HSE06 hybrid DFT run on Ge2SSe (space group P21/c), sheet, 2 layers finished: calculated band gap = 1.9 eV; vs experiment: bulk Ge2SSe (alloy, Pnma): band gap = 1.28 eV (optical absorption)
GGA-PBEsol run on tetragonal Sr2Cu2ZnO2S2 (space group I4/mmm, tetragonal), (100) surface plane, 7.9 Å film finished: ionization energy = 4.2 eV
MACE-MPA-0 (machine-learned potential) run on MnFePd2Ni4 (space group Pmm2), neutral Fe-on-Ni antisite (site 4 of 4), 32-atom cell, from the pure elements finished: formation energy = 0.3 eV
HSE06 hybrid DFT run on monoclinic Ge2SbTe4 (space group C2/m, monoclinic), (110) surface plane, 3.9 Å film finished: density of states within about 0.2 eV of the Fermi level = 0.374 states/eV per atom
HSE06 hybrid DFT run on hexagonal Ti2FeAl3 (space group P6_3/mmc, hexagonal), (10-10) surface plane, 8.7 Å film finished: net magnetic moment = 0.6 μB/atom
HSE06 hybrid DFT run on monoclinic Co2Pd4Ni5 (space group C2/m, monoclinic) (remark: doubtful: the cells may be in different spin or electronic states, so their differences needn't come from the stated change) finished: net magnetic moment = 0.9 μB/atom
GGA-PBEsol run on tetragonal Pt4AuCu (space group P4/mmm, tetragonal), (110) surface plane, 7.8 Å film finished: work function = 5.6 eV
GGA-PBEsol run on monoclinic Ca2Pd2Ga (space group C2/c, monoclinic) finished: volume = 21 Å³/atom
r2SCAN meta-GGA run on hexagonal ordered Ti2Ga0.5Al0.5N (space group P-6m2, hexagonal) finished: lattice constant a = 2.988 Å, lattice constant c = 13.43 Å, density = 5.058 g/cm³, mean distance to the nearest neighbour = 2.256 Å, shortest distance between two atoms = 2.075 Å
GGA-PBEsol run on monoclinic Pd4Ag2Cu3 (space group C2/m, monoclinic), neutral Ag vacancy, 36-atom cell, from the pure elements finished: formation energy = 1.5 eV
vdW-DF3-opt2 run on monoclinic Sc5S2 (space group C2/c, monoclinic), (110) surface plane, 11.0 Å film finished: calculated band gap = 0.0 eV
r2SCAN+SOC run on monoclinic ordered InGaS2.5Se0.5 (space group C2, monoclinic) finished: mean electron effective mass = 0.08 m_e
GGA-PBEsol run on ordered MoTe1.25Se0.5S0.25, 2D sheet (remark: doubtful) finished: ionization energy = 5.0 eV
PBEsol+DMFT run on hexagonal ZrNiCuAl (space group P-6m2, hexagonal), Na at the Zr position (8-fold site), 1 in 8 finished: largest lasting moment of a d shell in the paramagnet = 0.085 μB, largest instantaneous moment of a d shell = 1.010 μB
HSE06 hybrid DFT run on rhombohedral LaAuO (space group R-3m, rhombohedral), (11-20) surface plane, 4.1 Å film finished: ionization energy = 4.2 eV
GGA-PBEsol run on TiV6Mo5, (010)-oriented slab, about 13 Å thick ({110} on the underlying cubic axes), with Mn for the outermost V finished: density of states within about 0.2 eV of the Fermi level = 0.905 states/eV per atom, spin polarisation near the Fermi level = -5.08 %
GGA-PBEsol run on monoclinic Rb2CN2 (rubidium cyanamide) (space group C2/m, monoclinic), Al at the C position, 1 in 7 finished: net spin moment of the cell = 1 μB, largest spin moment on one atom = 0.277 μB
GGA-PBEsol run on orthorhombic Fe2Co5Ge (space group Pbam, orthorhombic), Si at the Ge position, 1 in 4 finished: substitution energy = -0.9 eV
DFT-LDA run on rhombohedral TiTa2NbMo4 (space group R-3m, rhombohedral), (11-20) surface plane, 11.3 Å film finished: calculated band gap = 0.0 eV
r2SCAN meta-GGA run on tetragonal Co5Pd (space group P4/mmm, tetragonal), (110) surface plane, 5.4 Å film (remark: doubtful: it includes the strain energy of another functional's geometry) finished: surface energy = 2.2 J/m2
r2SCAN meta-GGA run on tetragonal NbMo4Pt2Cu (space group P-4m2, tetragonal), neutral Nb on the Pt site, 32-atom cell, from the pure elements finished: formation energy = 1.1 eV
r2SCAN meta-GGA run on orthorhombic Cs2Pt3Te4 (space group Fmmm, orthorhombic), neutral Pt vacancy (site 1 of 2), 36-atom cell, from the pure elements finished: formation energy = 1.8 eV
HSE06 hybrid DFT run on monoclinic KPbF2Br (space group C2/c, monoclinic), Ba at the K position, 1 in 6 finished: substitution energy = -0.3 eV
r2SCAN meta-GGA run on monoclinic Cd2Zn4S3Se3 (space group Pm, monoclinic), neutral Zn vacancy (site 2 of 4), 24-atom cell finished: mean outward shift of the defect site's first shell of neighbours = -0.053 Å, largest shift of a host atom = 0.188 Å
r2SCAN+D3(BJ)-ATM run on Ti6C2O (space group P42/mnm), (001) surface, 18.3 Å film finished: surface energy = 3.6 J/m2
r2SCAN meta-GGA run on Mn2ZnO6 (space group P-31m), (10-11) surface, 11.9 Å film finished: surface energy = 0.6 J/m2
r2SCAN+D3(BJ) run on monoclinic TiMoSe4 (space group C2/m, monoclinic), 2D sheet, 2 layers finished: mean distance to the nearest neighbour = 2.529 Å, height between the outermost atoms = 9.735 Å, mean spacing of the layers = 6.422 Å
GGA-PBEsol run on triclinic AuAg4Sn (space group P-1, triclinic) finished: lattice constant a = 4.210 Å, lattice constant b = 5.081 Å, lattice constant c = 5.781 Å, density = 11.71 g/cm³, mean distance to the nearest neighbour = 2.858 Å, mean distance from Sn to its 12 nearest neighbours = 2.934 Å
r2SCAN meta-GGA run on orthorhombic Ti2Ni3Si4 (space group Cmce, orthorhombic), (110) surface plane, 7.0 Å film finished: surface energy = 1.9 J/m2
rMS-RPBEl run on tetragonal NbMoO4 (space group I-4m2, tetragonal), (100) surface plane, 4.0 Å film finished: density of states within about 0.2 eV of the Fermi level = 0.492 states/eV per atom
HISS run on monoclinic La2GaN3 (space group C2/c, monoclinic) finished: calculated smallest direct gap = 3.234 eV
r2SCAN meta-GGA run on cubic HfZrMoZn (space group F-43m, cubic) finished: formation energy = -0.1 eV/atom